Computed values

Compound, Symmetry, Case, observed, Theory, Remark, Result
W3Sr2O8, C2/m, "(010) biaxial strain, ε = -3.6%", -, hybrid DFT (HSE06), doubtful, calculated minimum direct band gap 0.295 eV
SnPbLa2O6, R3, -, -, hybrid DFT (HSE06), -, calculated minimum direct band gap 3.978 eV; 50th-percentile optical transition energy 8.945 eV
CdNaF3, R3c, -, -, TASK, -, calculated minimum direct band gap 5.981 eV
SbAs3Se6, P2_1/m, -1.6% strain applied along the [100] axis, -, HSE06+D3, -, calculated minimum direct band gap 1.108 eV; energy difference ΔE with respect to the unstrained lattice 0.482 meV/atom; uniaxial stress (tension positive) -0.367 GPa
C12H16CdN2S8, C2/m, "(010) biaxial strain, ε = +1.6%", -, HSE06+D3(BJ), -, calculated minimum direct band gap 2.395 eV
HfPbO3, P4mm, -, "HfPbO3 (perovskite, Pbam): band gap 3.4 eV (optical measurement)", HSE06@PBE, -, calculated minimum direct band gap 3.690 eV
stannite CdCu2GeTe4, -, "(001) biaxial strain, ε = +2.4%", -, B3LYP, -, calculated minimum direct band gap 0.818 eV
Li2BaSiS3Se, P1, -, -, hybrid DFT (HSE06), -, calculated minimum direct band gap 3.464 eV; 50th-percentile optical transition energy 7.644 eV